DFT (PBEsol) gives TiNbCl6 (Fm-3m) a density of states within about 0.2 eV of the Fermi level of 0.607 states/eV per atom.
DFT (LDA) predicts that CoZnPt2O4 (P2/m) (remark: doubtful: the average over energy may be far from the value at the Fermi level itself, and can even change the other way) has a density of states within about 0.2 eV of the Fermi level of 0.596 states/eV per atom.
LAK gives CoFe3 (Pm-3m) (on the lattice of Fe3Pt) a density of states within about 0.2 eV of the Fermi level of 0.744 states/eV per atom, a spin polarisation near the Fermi level of -65.16 % and a largest spin moment on one atom of 3.124 μB.
DFT (PBE) gives Pt3PdSi4 (Amm2) (+1% uniaxial strain along [010]) (remark: doubtful) a density of states within about 0.2 eV of the Fermi level of 0.142 states/eV per atom.
DFT (LDA) gives ordered ZrS1.5Te0.5 (P3m1) (+3% biaxial strain in the (0001) plane) a density of states within about 0.2 eV of the Fermi level of 0.389 states/eV per atom.
DFT (r2SCAN) predicts that Ni2CoPtSi4 (Pm) has a density of states within about 0.2 eV of the Fermi level of 0.270 states/eV per atom.
DFT (PBEsol) gives Y2Sr2CP2 (P-6m2) a density of states within about 0.2 eV of the Fermi level of 0.204 states/eV per atom, a shear modulus (Hill average) of 21.37 GPa, a Young's modulus (Hill average) of 57.10 GPa, an elastic constant C11 of 92.59 GPa, an elastic constant C12 of 60.62 GPa and an elastic constant C13 of 29.91 GPa.
DFT (PBEsol) gives Pb3Si7 (R3m) a density of states within about 0.2 eV of the Fermi level of 0.101 states/eV per atom.
In the lab, Pd (Fm-3m) at ambient pressure shows a melting point of 1550 °C (rounded to nearest 10 C). DFT (PBEsol) gives Pd (Fm-3m) (at 2.5 GPa) a density of states within about 0.2 eV of the Fermi level of 2.109 states/eV per atom, a mean Fermi velocity of 3.008 10⁵ m/s and a melting point of 1917 K.
DFT (LDA) gives CoBiS3 (P4mm) (-1% uniaxial strain along [001]) a density of states within about 0.2 eV of the Fermi level of 0.793 states/eV per atom and a uniaxial stress, positive in tension of -0.388 GPa.
vdW-DF-cx gives ordered Sn0.5Ge2.5Pb2 (Imm2) a density of states within about 0.2 eV of the Fermi level of 0.135 states/eV per atom.
DFT (PBEsol) gives FeSrNSe2 (P4/mmm) a density of states within about 0.2 eV of the Fermi level of 0.963 states/eV per atom, a spin polarisation near the Fermi level of -43.97 % and a largest spin moment on one atom of 1.333 μB.
In the lab, unstrained FeCO3 (calcite type, R-3c) shows an ordered moment of 5 μB (for Fe, neutron diffraction). DFT (PBEsol) gives siderite (FeCO3) (R-3c) (+1.6% biaxial strain in the (0001) plane) a density of states within about 0.2 eV of the Fermi level of 0.927 states/eV per atom, a spin polarisation near the Fermi level of -100 %, a largest spin moment on one atom of 3.410 μB, an energy relative to the unstrained cell of 3.418 meV/atom and a mean in-plane stress, positive in tension of 3.814 GPa.
Experiment gives CaMnSi (P4/nmm) an ordered moment of 3.27 μB (powder, for Mn, neutron diffraction). revPBE predicts that CaMnSi (P4/nmm) has a density of states within about 0.2 eV of the Fermi level of 0.684 states/eV per atom, a spin polarisation near the Fermi level of -34.03 % and a largest spin moment on one atom of 2.480 μB.
BLYP gives W2Ta (Fmmm) a density of states within about 0.2 eV of the Fermi level of 0.444 states/eV per atom and a mean Fermi velocity of 8.112 10⁵ m/s.
AM05 gives MnHgSSe (R3m) (remark: doubtful: it relaxed to a cell whose proportions differ from the given one's by over 8%) a density of states within about 0.2 eV of the Fermi level of 0.517 states/eV per atom, a mean Fermi velocity of 2.438 10⁵ m/s, a spin polarisation near the Fermi level of -4.62 % and a largest spin moment on one atom of 2.596 μB.
PBE+D3(BJ) predicts that CaNSe3 (R-3) has a density of states within about 0.2 eV of the Fermi level of 0.166 states/eV per atom.
r2SCAN+D3(BJ) gives AgAlO2 (P4/mmm) (remark: doubtful) a density of states within about 0.2 eV of the Fermi level of 0.076 states/eV per atom.
PBE+U gives In2YLu (Fm-3m) a density of states within about 0.2 eV of the Fermi level of 0.609 states/eV per atom and a mean Fermi velocity of 4.427 10⁵ m/s.
DFT (PBEsol) predicts that HfN (Fm-3m) (on the lattice of TiN) has a density of states within about 0.2 eV of the Fermi level of 0.243 states/eV per atom and a mean Fermi velocity of 12.85 10⁵ m/s.
PBE+D3(BJ) predicts that SnMoS2Se2 (P3m1) (+1.6% biaxial strain in the (0001) plane, other dimensions held) has a density of states within about 0.2 eV of the Fermi level of 0.223 states/eV per atom, an energy relative to the unstrained cell of 5.758 meV/atom and a mean in-plane stress, positive in tension of 2.678 GPa.
rSCAN gives Ni2CoFeB4 (Pm) a density of states within about 0.2 eV of the Fermi level of 0.386 states/eV per atom.
DFT (r2SCAN) gives NiCo3Si4 (R3) (at 3 GPa) a density of states within about 0.2 eV of the Fermi level of 0.371 states/eV per atom.
DFT (PBEsol) predicts that a sheet of MoReTe4 has a density of states within about 0.2 eV of the Fermi level of 0.369 states/eV per atom.